When colquiriite-type CrCaLiF6 (NM calculation) is calculated with r2SCAN (remark: doubtful: it includes the strain energy of another functional's geometry), the energy referenced to the state obtained from a ferromagnetic (FM) initial guess is 3304 meV per Cr atom.

When Mn2GeMoO7 (Cm, monoclinic) is calculated with PET-OMat-S (machine-learned potential), the V/N is 14 Å3/atom.

We ran SCAN on hexagonal cadmium selenide (+2% [0001] uniaxial strain) (remark: doubtful: the differences between the cells may be largely numerical noise or rounding) and found that its lowest zone-centre optic mode frequency (negative when imaginary) is 34.61 cm⁻¹.

We ran WC on InCo2Sb (P21, monoclinic) (P = 4 GPa) and found that its theoretical band gap is 0.0 eV.

We ran PBE on ScLiN2O7 (C2, monoclinic) and found that its density is 2.823 g/cc, its average nearest-neighbor distance is 1.482 Å, its unit cell dimension a is 6.690 Å, its b is 8.057 Å, its lattice constant c is 4.288 Å and its conventional unit-cell parameter β is 102.4 °.

We ran PBEsol on V2BiYO8 (I-4m2, tetragonal) ((110) plane strained biaxially by -3%) and found that its V/N is 13 Å3/atom.

When SnTaBa2O6 (P4/mmm, tetragonal) is calculated with SevenNet-0 (machine-learned potential) (remark: without LO-TO splitting), the highest-frequency Γ mode without LO–TO splitting is 505 cm⁻¹.

When MoSeTe (P-3m1) (-3.6% biaxial strain in the (0001) plane, other dimensions held) is calculated with PBE+D3(BJ), the average nearest-neighbor distance is 2.573 Å, the d_min(Mo–first shell) is 2.513 Å and the maximum distance from Mo to its first-shell neighbors is 2.691 Å.

We ran PBE on NaTlCl3 (Fm-3m) (remark: doubtful: it includes the strain energy of another functional's geometry) and found that its formation energy per atom is -1.1 eV per atom.

When Al2GaAs3 (P3m1, trigonal) is calculated with LDA, the V/N is 22 Å3/atom.

When manganese(II) selenide (Fm-3m, cubic) is calculated with PBEsol (remark: without LO-TO splitting), the highest-frequency Γ mode without LO–TO splitting is 177 cm⁻¹.

We ran SCAN on Ga3Zr (I4/mmm, tetragonal) and found that its formation energy per atom is -0.6 eV per atom.

When Mn2RbF6 (Imma, orthorhombic) is calculated with PBE+U, the net magnetic moment μ is 1.0 Bohr magnetons per atom.

When WTa3N2 (Imm2) is calculated with LAK, the formation energy per atom is -0.7 eV per atom.

When lithium fluoride is calculated with PBE, the V/N is 9 Å3/atom. Experimentally, it has a volume of 8.17 Å³/atom (diffraction).

We ran PW91 on MnMo (R-3m, rhombohedral) (remark: not the ground state) and found that its theoretical band gap is 0.0 eV.